{"compound": "SnGePCl", "system": "2D slab", "method": "HSE03", "electron affinity χ [eV]": 4.27}
{"compound": "Pb5STe4", "space_group": "I4/mmm, no. 139", "system": "+2% biaxial strain parallel to (001), zero out-of-plane strain", "method": "r2SCAN", "electron effective mass m* [m_0]": 0.24}
{"compound": "Fe2Co2PdNi3", "space_group": "Pmm2", "method": "r2SCAN+rVV10", "electronic DOS in a window of about ±0.2 eV centered on the Fermi energy [states/eV per atom]": 0.566, "spin polarisation near the Fermi level [%]": -54.50, "max. atomic spin moment ms [Bohr magnetons]": 3.189}
{"compound": "Ta", "space_group": "Im-3m, no. 229", "measured": "volume = 18.01 Å³/atom (diffraction)", "method": "PBE", "volume [Å³/atom]": 18.3}
{"compound": "TiTaS4", "space_group": "P-6m2, no. 187", "system": "at 0.5 GPa", "method": "PBEsol", "electronic DOS in a window of about ±0.2 eV centered on the Fermi energy [states/eV per atom]": 0.531}
{"compound": "Cs2NaFeF6", "space_group": "Fm-3m, no. 225", "system": "(001) biaxial strain, ε = -3%", "method": "PBEsol", "ρ [g/cc]": 4.758, "average nearest-neighbor distance [angstrom]": 2.198, "smallest first-neighbour distance of fluorine [angstrom]": 1.954, "distance from F to its farthest first-shell neighbor [angstrom]": 1.978, "relative change in the (001) interplanar spacing [%]": 3.321}
{"compound": "In2SeS", "space_group": "R3m, no. 160", "method": "optB88-vdW", "remark": "without LO-TO splitting", "highest-frequency Γ mode without LO–TO splitting [cm-1]": 257}
{"compound": "Zr2S3Se", "system": "2D slab", "method": "PBEsol", "average nearest-neighbor distance [angstrom]": 2.562, "vertical height h between the lowest and highest atoms [angstrom]": 3.065, "lattice constant a [angstrom]": 3.657, "unit-cell parameter b [angstrom]": 6.332, "average Zr-site bond length (6 nearest neighbors) [angstrom]": 2.580}
{"compound": "Nb4AlTe8", "space_group": "F-43m, no. 216", "system": "(111) biaxial strain, ε = +3%", "method": "PBEsol", "lattice constant a [angstrom]": 11.20, "ρ [g/cc]": 6.720, "average nearest-neighbor distance [angstrom]": 2.690, "smallest first-neighbour distance of tellurium [angstrom]": 2.642, "distance from Te to its farthest first-shell neighbor [angstrom]": 3.011, "relative change in the (111) interplanar spacing [%]": -2.390}
{"compound": "KLaHf2O6", "space_group": "P4/mmm, no. 123", "method": "PBE", "Voigt–Reuss–Hill shear modulus [GPa]": 90.24, "aggregate Young's modulus Y (VRH) [GPa]": 228.2, "elastic constant C11 [GPa]": 307.3, "elastic constant C12 [GPa]": 67.54, "elastic constant C13 [GPa]": 92.69}
{"compound": "perovskite KTaO3", "system": "(111) biaxial strain, ε = +0.8%", "method": "r2SCAN", "frequency of the lowest Γ-point optical mode (negative values denote imaginary frequencies) [cm-1]": -50.76}
{"compound": "Mn4Al13Ge4", "space_group": "F-43m", "method": "PBE", "volume [Å³/atom]": 15.7}
{"compound": "MoWTe4", "system": "sheet, -1.5% biaxial strain in its plane", "method": "LDA", "frequency of the lowest Γ-point optical mode (negative values denote imaginary frequencies) [cm-1]": 77.93}
{"compound": "CsMgF3", "space_group": "Pm-3m, no. 221", "method": "LDA", "enthalpy of formation [eV per atom]": -3.49}
{"compound": "Hf2CoCu", "space_group": "P4/mmm", "system": "on the lattice of Ti2CoCu", "method": "PBEsol", "average nearest-neighbor distance [angstrom]": 2.580, "average Hf-site bond length (8 nearest neighbors) [angstrom]": 2.580}
{"compound": "PtS", "space_group": "P42/mmc, no. 131", "system": "(100) biaxial strain, ε = +1.5%", "method": "PBEsol", "frequency of the lowest Γ-point optical mode (negative values denote imaginary frequencies) [cm-1]": 104.8}
{"compound": "Cs2MnSnTe4", "space_group": "Fddd", "system": "+3.6% uniaxial strain along [010]", "method": "MACE-MPA-0 (machine-learned potential)", "total energy per atom referenced to zero strain [meV/atom]": 1.512, "uniaxial stress σ (positive in tension) [GPa]": 0.324}
{"compound": "fcc Cu", "measured": "volume = 11.79 Å³/atom (293 K, diffraction)", "method": "GFN1-xTB (tight binding)", "volume [Å³/atom]": 14.0}
{"compound": "AsNbO4", "space_group": "P-4m2", "system": "on the lattice of SbNbO4", "method": "PBEsol", "electronic DOS in a window of about ±0.2 eV centered on the Fermi energy [states/eV per atom]": 0.057}
{"compound": "Nb5CN4", "space_group": "R-3m, no. 166", "method": "PET-MAD-S 1.6 (machine-learned potential)", "enthalpy of formation [eV per atom]": -1.06}
{"compound": "GeSi2C3", "space_group": "P3m1, no. 156", "method": "LDA", "electronic DOS in a window of about ±0.2 eV centered on the Fermi energy [states/eV per atom]": 0.242}
{"compound": "SnGeSi2O8", "space_group": "P2/m, no. 10", "system": "(001) biaxial strain, ε = -0.75%", "method": "PBEsol", "volume [Å³/atom]": 9.2}
{"compound": "Na", "space_group": "Im-3m, no. 229", "measured": "band gap = 0 eV (bcc, a metal, no gap)", "method": "vdW-DF", "theoretical band gap [eV]": 0.00}
{"compound": "ZrZn3", "space_group": "Pm-3m, no. 221", "method": "WC", "volume [Å³/atom]": 16.0}
{"compound": "As2O3", "system": "2D slab", "method": "r2SCAN", "remark": "doubtful: it includes the strain energy of another functional's geometry", "enthalpy of formation [eV per atom]": -1.28}
{"compound": "TiO2", "space_group": "P42/nmc, no. 137", "measured": "TiO2 (P42/mnm): volume = 10.41 Å³/atom (diffraction)", "method": "r2SCAN+SOC", "volume [Å³/atom]": 9.8}
{"compound": "sarcopside-type Ni3P2O8", "system": "at 6 GPa", "measured": "Ni3P2O8 (P21/c) at ambient pressure: band gap = 4.74 eV (powder, diffuse reflectance)", "method": "HSE06", "theoretical band gap [eV]": 4.92}
{"compound": "GeSb2Se2Te2", "system": "2D slab, uniaxially strained in-plane by +2%, normal to a shortest lattice vector, remaining dimensions unchanged", "method": "rVV10", "average nearest-neighbor distance [angstrom]": 2.909, "vertical height h between the lowest and highest atoms [angstrom]": 10.92, "smallest first-neighbour distance of tellurium [angstrom]": 3.020, "distance from Te to its farthest first-shell neighbor [angstrom]": 3.222}
{"compound": "Sc2InAlN4", "space_group": "C2/m, no. 12", "system": "shear strain of +1.5% between the [100] and [010] directions", "method": "PBE", "average nearest-neighbor distance [angstrom]": 2.168, "smallest first-neighbour distance of scandium [angstrom]": 2.176, "distance from Sc to its farthest first-shell neighbor [angstrom]": 2.333}
{"compound": "FeTaSe4", "system": "2D slab", "method": "PBEsol", "vacuum work function [eV]": 4.79}
{"compound": "Cd3SeTe2", "space_group": "C2/m", "method": "PBEsol", "remark": "doubtful", "electronic DOS in a window of about ±0.4 eV centered on the Fermi energy [states/eV per atom]": 0.296}
{"compound": "Zr5Co4Ni", "space_group": "P4/mmm, no. 123", "method": "PBE", "max. atomic spin moment ms [Bohr magnetons]": 1.060}